Calculated properties

Within PBE, monoclinic Na₂CO₃ ((001) plane strained biaxially by -1.5%) is found to have a longest O–X distance (X = first-shell neighbor) of 1.300 Å and a lattice strain perpendicular to the (001) planes of 1.592 %.
WN (space group P6₃/mmc, #194) was studied in PBE, where its compression modulus equals 384 GPa. Experiment gives WN (P-6m2) a bulk modulus of 383 GPa.
Within SevenNet-l3i5+D3(BJ) (machine-learned potential), ZrSi₅N₈ (space group R3̄m, #166) (remark: without LO-TO splitting) is found to have a highest Γ-point phonon frequency of 932 1/cm.
Within HSE06@PBE, ordered KSn₀.₅Ge₀.₅I₃ (space group Pm, #6) is found to have a calculated direct band gap of 2.637 eV.
HfSn3O8 (space group P-42m) was studied in r2SCAN, where its mean atomic volume equals 11.3 Å3/atom.
Within PBEsol, BaIn₂ (space group P4/nmm, #129) (uniaxially strained by -3% along [110]) is found to have a mean ε_trans of 0.647 %.
PbFe₂ZrO₆ (space group R3, #146) (uniaxially strained by -1% along [0001]) was studied in SevenNet-0 (machine-learned potential), where its mean atomic volume equals 12.4 Å3/atom.
Within PBE0@PBE, ordered Ge₀.₂₅Si₀.₇₅O₂ (space group Immm, #71) (external pressure of 8 GPa) is found to have a calculated VBM–CBM gap of 7.03 eV.